First-principles data

* iron palladium boride (Fe3PdB2) [Fmm2]: r²SCAN (remark: without LO-TO splitting) highest Γ-point phonon frequency 497 cm^-1
* intermetallic Cu6MgAl [P-6m2]: GGA-PBEsol (remark: without LO-TO splitting) highest Γ-point phonon frequency 332 cm^-1
* Ga2Al5P4Sb3 [R3m], (11-20) biaxial strain, ε = +4.5%: SevenNet-l3i5 (machine-learned potential) (remark: without LO-TO splitting) highest Γ-point phonon frequency 369 cm^-1
* Li2HgSiS2Se2 [C2]: r²SCAN (remark: without LO-TO splitting) highest Γ-point phonon frequency 517 cm^-1
* cadmium tin zinc telluride (CdSnZn2Te4) [I-4], [001] axis strained uniaxially by +0.75%: r²SCAN (remark: without LO-TO splitting) highest Γ-point phonon frequency 171 cm^-1
* Al4BP5 [R3m]: r²SCAN (remark: without LO-TO splitting) highest Γ-point phonon frequency 711 cm^-1
* intermetallic HgNi [Pm-3m], (001) biaxial strain, ε = -1.5%: PET-MAD-S 1.6 (machine-learned potential) (remark: without LO-TO splitting) highest Γ-point phonon frequency 182 cm^-1
* ZrPb2S5Se [P3m1], fixed ZrSn2S5Se cell: HSE06+D3(BJ) (remark: without LO-TO splitting) highest Γ-point phonon frequency 355 cm^-1
* SiSn [P63mc]: GFN1-xTB (tight binding) (remark: without LO-TO splitting) highest Γ-point phonon frequency 359 cm^-1
* intermetallic Ir3Zn [Pmmm]: HISS (remark: without LO-TO splitting) highest Γ-point phonon frequency 215 cm^-1
* lead chromium fluoride (PbCrF6) [R-3]: GGA-PBEsol (remark: without LO-TO splitting) highest Γ-point phonon frequency 580 cm^-1
* ZnO (zinc(II) oxide): rigid-ion Morse (force field) (remark: without LO-TO splitting) highest Γ-point phonon frequency 658 cm^-1 [measured: highest zone-centre phonon = 551.7 cm⁻¹ (single crystal, 10 K, inelastic neutron scattering)]
* BaZnO2 (barium zinc oxide) [Cmcm]: GGA-PBEsol (remark: without LO-TO splitting) highest Γ-point phonon frequency 632 cm^-1
* intermetallic Ir2Rh2Cu [Cm], at p = 5 GPa: PET-OMAD-S (machine-learned potential) (remark: without LO-TO splitting) highest Γ-point phonon frequency 237 cm^-1
* intermetallic Ta2WCo [Fm-3m], fixed Ta2WRu cell: SevenNet-0 (machine-learned potential) (remark: without LO-TO splitting) highest Γ-point phonon frequency 103 cm^-1
* gold scandium telluride (AuScTe2) [I-42d]: GGA-PBEsol (remark: without LO-TO splitting) highest Γ-point phonon frequency 240 cm^-1
* Ca2Al2Se5 [P-3m1]: HSE06+D3 (remark: without LO-TO splitting) highest Γ-point phonon frequency 477 cm^-1
* Si3Se4 [Pbam], +1.6% uniaxial deformation along [010], cell otherwise fixed: GGA-PBEsol (remark: doubtful: a control may not isolate what it is meant to, or may not be quite as described; without LO-TO splitting) highest Γ-point phonon frequency 378 cm^-1
* CsSbI6 [R-3m]: PBEsol+D3(BJ) (remark: without LO-TO splitting) highest Γ-point phonon frequency 149 cm^-1
* HfTiNS [P63mc]: MACE-MPA-0 (machine-learned potential) (remark: without LO-TO splitting) highest Γ-point phonon frequency 379 cm^-1
* PbCdSnTe3 [Imm2]: r²SCAN (remark: without LO-TO splitting) highest Γ-point phonon frequency 116 cm^-1
* Ca2Al3 [Immm]: MACE-MPA-0 (machine-learned potential) (remark: without LO-TO splitting) highest Γ-point phonon frequency 291 cm^-1
* gold aluminum telluride (AuAlTe2) [I-42d]: r²SCAN (remark: without LO-TO splitting) highest Γ-point phonon frequency 310 cm^-1
* intermetallic AuSn2 [Pnnm]: r²SCAN (remark: without LO-TO splitting) highest Γ-point phonon frequency 167 cm^-1
* Y2NBi [P4/nmm], +2% (110) biaxial strain, out-of-plane dimension fixed: PET-OMAD-S (machine-learned potential) (remark: without LO-TO splitting) highest Γ-point phonon frequency 491 cm^-1
* cesium rubidium chloride (CsRb2Cl3) [P-3m1]: GGA-PBEsol (remark: without LO-TO splitting) highest Γ-point phonon frequency 149 cm^-1
* In4GaP3Sb2 [Imm2]: r²SCAN (remark: without LO-TO splitting) highest Γ-point phonon frequency 314 cm^-1
* MgZn5S5Se [P3m1]: r²SCAN (remark: without LO-TO splitting) highest Γ-point phonon frequency 398 cm^-1
* ZnIn4P4Se [R3m]: GGA-PBEsol (remark: without LO-TO splitting) highest Γ-point phonon frequency 350 cm^-1
* HfMoSe2Te2 [P-6m2]: r2SCAN+rVV10 (remark: without LO-TO splitting) highest Γ-point phonon frequency 319 cm^-1
* dehydroxylated pyrophyllite (Al2Si4O11) [P-1], -0.75% uniaxial strain along [010]: SevenNet-l3i5+D3(BJ) (machine-learned potential) (remark: without LO-TO splitting) highest Γ-point phonon frequency 1108 cm^-1
* sodium scandium osmium hydride (NaScOsH6) [F-43m], fixed NaLaOsH6 cell: PBEsol+D3(BJ) (remark: without LO-TO splitting) highest Γ-point phonon frequency 1921 cm^-1